[vdW-DF2] ZrWN2 (P-6m2, No. 187) (remark: doubtful): near-Fermi-level density of states (DOS, window half-width ≈ 0.4 eV) = 0.391 states/eV per atom
[DFT (r2SCAN)] SrGa4O7 (C2/c): lattice parameter a = 13.49 angstrom, lattice parameter b = 9.215 angstrom, unit-cell edge length c = 5.712 angstrom, interaxial angle β in the conventional cell = 105.8 degrees [experimental value: a = 13.462, b = 9.22, c = 5.708 Å (powder XRD, on the paper's own axes)]
[hybrid DFT (HSE06)] BeHg3Te4 (Amm2, No. 38), iodine substituting for tellurium (next to 1 Be and 3 Hg), 1 of 16 replaced: calculated largest spacing between adjacent energy levels near the Fermi level = 0.564 eV, calculated energy gap between occupied and unoccupied states = 0.000 eV
[DFT-LDA] bromine mononitrate (P2_12_12_1, No. 19), sulfur substituting for oxygen (site 2 of 3), 8.33% S doping: calculated largest spacing between adjacent energy levels near the Fermi level = 1.976 eV, calculated energy gap between occupied and unoccupied states = 1.976 eV